DFT results

HfTi₂Si₃C₆ in P31m, Hf_Ti[0], 36-atom cell, from the pure elements
functional: r2SCAN+rVV10
remark: doubtful: it includes the strain energy of another functional's geometry
defect formation energy: 0.35 eV

CdZnIn₄O₈ in F4̄3m, Oᵢ[0], 28-atom cell
functional: GGA-PBEsol
maximum atomic displacement in the host lattice: 0.720 Å

(112̄0)-oriented TiP surface in P6₃/mmc, 8.6 Å film
functional: DFT-LDA
density of electronic states g(E) within roughly 0.2 eV on either side of the Fermi level: 0.694 states/eV per atom

Sn₃GeS₆Se₂ in C2/m
functional: DFT-LDA
average bond length from Sn to its 6 closest atoms: 2.581 Å
average bond length from Ge to its 6 closest atoms: 2.463 Å

ScNi₆C₂Te₂ in Pm
functional: DFT-LDA
calculated band gap: 0.00 eV

HfSnS2Se2 in Pm, sheet, 1 layer
functional: PET-OMat-S+D3(BJ) (machine-learned potential)
formation enthalpy: -0.85 eV atom⁻¹

(100)-oriented TiMoSi₂ surface in Pmn2₁, 7.9 Å film
functional: GGA-PBEsol
average nearest-neighbor distance ⟨dNN⟩: 2.431 Å
slab thickness d between the centres of the outermost atoms: 5.957 Å
minimum interatomic distance: 2.341 Å

cubic Laves phase MgCu₂
functional: vdW-DF2
density of electronic states g(E) within roughly 0.4 eV on either side of the Fermi level: 0.360 states/eV per atom

Pt3Se4Te2 in C2/m
functional: GGA-PBE
formation enthalpy: -0.36 eV atom⁻¹

(010)-oriented PbTe surface in P6₃/mmc, 15.5 Å film
functional: PET-OMAD-S (machine-learned potential)
E_surf: 0.29 J m-2

As₂Se₃ in P2₁/c
functional: PBE+D3(BJ)
formation enthalpy: -0.09 eV atom⁻¹
observed: formation enthalpy -85.9 kJ/mol (at 298 K, by fluorine combustion calorimetry)

MgZn₃Te₄ in P4̄3m, Hᵢ[0], 32-atom cell
functional: GGA-PBE
calculated largest energy gap near the Fermi level: 0.974 eV
calculated gap between the highest occupied and lowest unoccupied levels: 0.000 eV
observed: undoped MgZn3Te4 (alloy, F-43m): band gap 2.4 eV (UV-vis-NIR transmittance)

Fe₄Cu₂PtNi in Amm2
functional: r2SCAN meta-GGA
density of electronic states g(E) within roughly 0.4 eV on either side of the Fermi level: 0.675 states/eV per atom
spin polarization near the Fermi level: -62.58 %
largest atomic spin magnetic moment: 2.964 μ_B
formation energy referenced to the P6̄m2 phases of Fe₆PtNi and Cu₆PtNi: 0.074 meV/atom

(112̄0)-oriented PbSnSeTe surface in R3m, 8.8 Å film
functional: SCAN
electron affinity χ: 3.81 eV

rutile TiO2 in P42/mnm, (100) surface, 11.5 Å film
functional: GGA-PBE
remark: doubtful: it includes the strain energy of another functional's geometry
E_surf: 0.67 J m-2
observed: TiO2 (rutile, P42/mnm): mean surface energy 2.2 J/m² (anhydrous surface)

Al₃As₂Sb in I4̄m2
functional: MS2
average volume per atom: 24.9 Å3/atom

TaNbSe₂Te₂ in P6̄m2
functional: PBE+D3(BJ)
Voigt–Reuss–Hill shear modulus: 17.69 GPa
E_VRH: 46.85 GPa
C11: 85.45 GPa
C12: 45.34 GPa
C13: 16.85 GPa
C33: 76.59 GPa

Fe₂Ni in P3̄m1
functional: DFT-LDA
density of electronic states g(E) within roughly 0.2 eV on either side of the Fermi level: 1.401 states/eV per atom
mean magnitude of the group velocity on the Fermi surface: 2.456 10⁵ m/s
spin polarization near the Fermi level: -50.12 %
largest atomic spin magnetic moment: 2.389 μ_B

KLiTe in P4/nmm, Pb_Li, under +1.5% of biaxial strain in the (001) plane, 1 in 8
functional: r2SCAN+D3(BJ)
remark: doubtful: it includes the strain energy of another functional's geometry
substitution energy: 3.62 eV

CuAl₇ in C2/m, V_Al[0] (site 3 of 4), 24-atom cell, Al-rich
functional: PET-OMat-S (machine-learned potential)
defect formation energy: 0.59 eV

SiGe3N4O2 in P1
functional: GGA-PBEsol
calculated band gap: 3.23 eV

Lu₂TaNbO₈ in P2, V_O[0] (site 4 of 4), 24-atom cell
functional: r2SCAN0
calculated largest energy gap near the Fermi level: 3.428 eV
calculated gap between the highest occupied and lowest unoccupied levels: 2.570 eV

CaLa in Pm3̄m
functional: GGA-PBEsol
bulk modulus B0: 25 GPa

(010)-oriented Mg₂Zn₃Te₅ surface in R3m, 6.6 Å film
functional: HSE06+D3(BJ)-ATM
calculated lowest direct band-gap energy E_dir: 2.880 eV

(112̄0)-oriented Li₃As surface in P6/mmm, 4.5 Å film
functional: GGA-PBEsol
ionisation energy: 3.43 eV

PtNiSi2 in Pmc21, neutral Pt-on-Ni antisite, 32-atom cell
functional: AM05
density of electronic states g(E) within roughly 0.4 eV on either side of the Fermi level: 0.266 states/eV per atom

CsAlO2 in Fd-3m, Ge substituting for Al, 1 in 8
functional: rSCAN
net magnetic moment of the simulation cell (spin only): 1 μ_B
largest atomic spin magnetic moment: 0.200 μ_B

Cs2PtC2 in P-3m1
functional: r2SCAN meta-GGA
calculated band gap: 1.33 eV

Mg₄GeSiO₈ in Ima2, Ag_Mg (site 1 of 4), 1 in 8
functional: HSE03
remark: doubtful: a missing or small moment may come from starting with too little spin, or none
calculated largest energy gap near the Fermi level: 2.926 eV
calculated gap between the highest occupied and lowest unoccupied levels: 0.000 eV
net magnetic moment of the simulation cell (spin only): 0.000 μ_B
largest atomic spin magnetic moment: 0.000 μ_B

rhombohedral WS₂, ultrathin sheet, 4 layers
functional: PBE+D3(BJ)
calculated band gap: 1.04 eV
observed: WS2 (R3m): band gap 2.38 eV (nanostructure, 1 layer, 295 K, scanning tunnelling spectroscopy)

Ga₄TeSe₂S in P3m1, V_S[0] (site 1 of 2), 48-atom cell, from the pure elements
functional: PBE+D3(BJ)
remark: doubtful
defect formation energy: 3.42 eV

BiF₃ in Pm3̄m
functional: GGA-PBE
average volume per atom: 23.6 Å3/atom
observed: BiF3 (Fm-3m): volume 12.10 Å³/atom (295 K, diffraction)